Benchmark for Pd5CdSe (P4/mmm)

### Lattice constant a
| source | value | notes |
|---|---|---|
| PBEsol | 3.997 Å | calculated |
| r²SCAN | 4.026 Å | calculated |
| PBE | 4.066 Å | calculated |
| experiment | 4.006 Å | powder XRD |

### Lattice constant c
| source | value | notes |
|---|---|---|
| PBE | 7.128 Å | calculated |
| PBEsol | 6.985 Å | calculated |
| r²SCAN | 7.078 Å | calculated |
| experiment | 7.005 Å | powder XRD |